AgNiO2 (silver nickelate) (P2_1/c, no. 14) / r2SCAN+U (remark: the magnetic order is undecided) / maximum local magnetic moment 1.13 μB / spontaneous magnetization 0.25 T / magnitude of the spin polarisation of the Fermi-level density of states 100 % / energy change from FM to the most stable non-FM ordering 3 meV per magnetic atom [measured: AgNiO2 (2H delafossite, charge-ordered tripled cell, P6322): ordered moment = 1.552 μB (for Ni, 4 K, neutron powder diffraction)]
Pb2LuNbO6 (R3, no. 146) / DFT (r2SCAN) / total magnetic moment per atom 0.00 μB/atom
ScCu4Si (F-43m, no. 216) / DFT (r2SCAN) / total magnetic moment per atom 0.00 μB/atom
LiSmO2 (Pnma, no. 62) / DFT (r2SCAN) / energy relative to competing phases 11 meV atom⁻¹
Ba3In2P4 (C2/c, no. 15) / hybrid DFT (HSE06) / calculated Eg^dir 1.82 eV
LiNiBeSi (I4/mmm, no. 139) / DFT (r2SCAN) / average volume per atom 10.1 Å^3/atom
TiTc2Si (Fm-3m, no. 225) / DFT (r2SCAN) / crystallographic density Dx 8.22 g/cm3 / energy relative to competing phases 110 meV atom⁻¹ / atomisation energy per atom 6.06 eV atom⁻¹ / density of states at the Fermi energy 0.95 per eV per atom
WBO4 (I41/amd) / DFT (PBEsol) / total magnetic moment per atom 0.00 μB/atom
Mg2Ni3Si5 (Ibam, no. 72), no spin / DFT (r2SCAN) / average volume per atom 13.9 Å^3/atom
KB(OH)4 (I41/a) / r2SCAN+rVV10 / ΔHf -1.63 eV atom⁻¹
MnTeO3 (manganese tellurite) (Cc, no. 9) / a study of an altermagnet's splitting in HSE06 (with r2SCAN+U's k-mesh correction) / mean altermagnetic spin-splitting energy calculated with the HSE06 hybrid functional 0.114 eV
GdMn2PN (Cmcm, no. 63) / DFT (r2SCAN) / crystallographic density Dx 7.34 g/cm3 / energy relative to competing phases -42 meV atom⁻¹ / atomisation energy per atom 4.82 eV atom⁻¹ / density of states at the Fermi energy 0.28 per eV per atom
K2MnBr6 (Fm-3m) / r2SCAN+rVV10 / crystallographic density Dx 3.89 g/cm3 / atomisation energy per atom 2.93 eV atom⁻¹
Eu2O(O2)2 (P-3m1) / DFT (PBE) / total magnetic moment per atom 1.71 μB/atom
LaRh2Ga3 (P6/mmm, no. 191) / DFT (r2SCAN) / crystallographic density Dx 8.59 g/cm3 / atomisation energy per atom 4.68 eV atom⁻¹ / density of states at the Fermi energy 0.55 per eV per atom
ordered BaCd1.5Zn0.5 (P2_1/m, no. 11) / DFT (r2SCAN) / total magnetic moment per atom 0.00 μB/atom